Computed values

orthorhombic Al2In [Pmmn, No. 59] by DFT (PBEsol) -> ρ_calc 4.731 g cm⁻³, average nearest-neighbor distance 2.875 angstrom, cell length a 2.976 angstrom, unit cell dimension b 4.753 angstrom, length of lattice vector c 8.376 angstrom, mean first-shell distance ⟨R⟩ for the Al site 3.059 angstrom
TaNi3 [Pm-3m] by r2SCAN meta-GGA -> ρ_calc 12.22 g cm⁻³, average nearest-neighbor distance 2.579 angstrom, cell length a 3.647 angstrom, ⟨d⟩ from the Ni site to its 12 NNs 2.579 angstrom
trigonal TaSnSSe3 [P3m1, No. 156] by r2SCAN+D3(BJ) -> ρ_calc 6.852 g cm⁻³, average nearest-neighbor distance 2.621 angstrom, cell length a 3.551 angstrom, length of lattice vector c 12.62 angstrom, ⟨d⟩ from the Sn site to its 6 NNs 2.691 angstrom
tetragonal DyPtSi3 [I4mm, No. 107] by DFT (PBEsol) -> ρ_calc 8.593 g cm⁻³, average nearest-neighbor distance 2.512 angstrom, cell length a 4.208 angstrom, length of lattice vector c 9.642 angstrom, ⟨d⟩ from the Pt site to its 5 NNs 2.381 angstrom
trigonal AlCd [P-3m1, No. 164], 2 + 2 superlattice by DFT (PBEsol) -> ρ_calc 6.094 g cm⁻³, average nearest-neighbor distance 2.909 angstrom, cell length a 2.930 angstrom, length of lattice vector c 10.22 angstrom, mean bond length at the Cd site for 12-fold coordination 3.038 angstrom, mean bond length at the Al site for 12-fold coordination 2.957 angstrom
Mo2TaNbC4 [Pmm2] by DFT (PBEsol) -> ρ_calc 10.10 g cm⁻³, average nearest-neighbor distance 2.182 angstrom, cell length a 3.105 angstrom, unit cell dimension b 4.400 angstrom, length of lattice vector c 6.187 angstrom, ⟨d⟩ from the Mo site to its 6 NNs 2.188 angstrom
monoclinic Zr2SnPtSe4Te4 [Cm, No. 8] by r2SCAN+D3(BJ) -> ρ_calc 6.588 g cm⁻³, average nearest-neighbor distance 2.648 angstrom, cell length a 12.82 angstrom, unit cell dimension b 7.728 angstrom, length of lattice vector c 9.126 angstrom, β (conventional cell) 132.5 °
tetragonal Al2Y [I4/mmm, No. 139] by r2SCAN meta-GGA -> ρ_calc 3.776 g cm⁻³, average nearest-neighbor distance 2.884 angstrom, cell length a 3.352 angstrom, length of lattice vector c 11.18 angstrom, ⟨d⟩ from the Al site to its 12 NNs 3.088 angstrom; vs experimental value: Al2Y (Fd-3m): density = 3.933 g/cm³ (X-ray density)
orthorhombic Ru3Al5 [Pmm2, No. 25] by DFT (PBEsol) -> ρ_calc 6.447 g cm⁻³, average nearest-neighbor distance 2.539 angstrom, cell length a 2.955 angstrom, unit cell dimension b 7.177 angstrom, length of lattice vector c 5.321 angstrom, ⟨d⟩ from the Ru site to its 12 NNs 2.717 angstrom
tetragonal PdInSn [P42/mmc, No. 131] by r2SCAN meta-GGA -> ρ_calc 8.478 g cm⁻³, average nearest-neighbor distance 2.786 angstrom, cell length a 4.537 angstrom, length of lattice vector c 6.468 angstrom, ⟨d⟩ from the Pd site to its 8 NNs 2.786 angstrom
tetragonal VZrCN [P4/nmm, No. 129] by DFT (PBEsol) -> ρ_calc 6.608 g cm⁻³, average nearest-neighbor distance 2.067 angstrom, cell length a 3.087 angstrom, length of lattice vector c 8.870 angstrom, ⟨d⟩ from the Zr site to its 6 NNs 2.219 angstrom
tetragonal Pd3CuSn2 [P4/mmm, No. 123] by r2SCAN meta-GGA -> ρ_calc 10.38 g cm⁻³, average nearest-neighbor distance 2.762 angstrom, cell length a 3.320 angstrom, length of lattice vector c 9.003 angstrom, ⟨d⟩ from the Sn site to its 9 NNs 2.819 angstrom
Ba2AuSi [R3m] by r2SCAN meta-GGA -> ρ_calc 5.235 g cm⁻³, average nearest-neighbor distance 3.001 angstrom, cell length a 4.533 angstrom, length of lattice vector c 26.72 angstrom, ⟨d⟩ from the Au site to its 3 NNs 2.617 angstrom
hexagonal Hf4AlN2Te [P-6m2, No. 187] by r2SCAN meta-GGA -> ρ_calc 11.42 g cm⁻³, average nearest-neighbor distance 2.430 angstrom, cell length a 3.315 angstrom, length of lattice vector c 13.69 angstrom, ⟨d⟩ from the N site to its 6 NNs 2.270 angstrom
tetragonal Na2CdGeS4 [I-4, No. 82] by r2SCAN meta-GGA -> ρ_calc 2.997 g cm⁻³, average nearest-neighbor distance 2.403 angstrom, cell length a 6.394 angstrom, length of lattice vector c 9.738 angstrom, mean first-shell distance ⟨R⟩ for the Na site 3.202 angstrom
half-Heusler LiZnAs [F-43m] by DFT (PBEsol) -> ρ_calc 4.805 g cm⁻³, average nearest-neighbor distance 2.547 angstrom, cell length a 5.882 angstrom, ⟨d⟩ from the As site to its 8 NNs 2.547 angstrom; vs experimental value: density = 4.58 g/cm³ (zincblende), a = 5.939 Å (powder, X-ray diffraction)